Computed values

1. Nb₂CN (P3m1), (112̄0) slab, 9.9 Å thick: vdW-DF-C09 (remark: doubtful: it includes the strain energy of another functional's geometry) γ_surf 1.89 J/m2
2. ScCoSi (Fmmm): PBEsol V/N 14.2 Å3/atom
3. In₅P₄Sb (I4̄), neutral In vacancy defect (VIn) (next to 4 P), supercell size: 30 atoms, reference: pure elements: MACE-MPA-0+D3(BJ) (machine-learned potential) E_f 2.73 eV
4. MnP-type NiSi (Pnma): RPBE V/N 12.5 Å3/atom [experimental value: volume 12.10 Å³/atom (diffraction)]
5. RbAlHf₂S₆ (P4/mmm): SevenNet-l3i5+D3(BJ) (machine-learned potential) formation energy from the elements -1.34 eV atom⁻¹
6. 1T-HfSe₂: WC (remark: doubtful: it includes the strain energy of another functional's geometry) formation energy from the elements -1.34 eV atom⁻¹
7. Ta2NbC3 (P-3m1): PBEsol average DOS within approximately ±0.2 eV of the Fermi level 0.312 states/eV per atom
8. CaMgO4 (P21/c), neutral Ca-on-Mg antisite, 24-atom cell: HSE06@PBE calculated widest gap in the density of states around E_F 5.654 eV, calculated occupied-unoccupied gap 5.654 eV
9. Sn2Ge3Si3 (P1), neutral Ge-on-Si antisite (next to 3 Ge and 1 Sn), 32-atom cell: PBEsol average outward breathing displacement of the defect's nearest neighbours 0.043 angstrom, largest atomic shift in the host crystal 0.046 angstrom
10. CdSb-type ZnAs: MACE-MPA-0 (machine-learned potential) formation energy from the elements -0.12 eV atom⁻¹
11. alpha-PtO₂ (P3̄m1): r2SCAN+D3(BJ) V/N 11.5 Å3/atom
12. CoNiGe2 (Pmn21), (010) surface, 5.3 Å film: r²SCAN calculated energy band gap 0.00 eV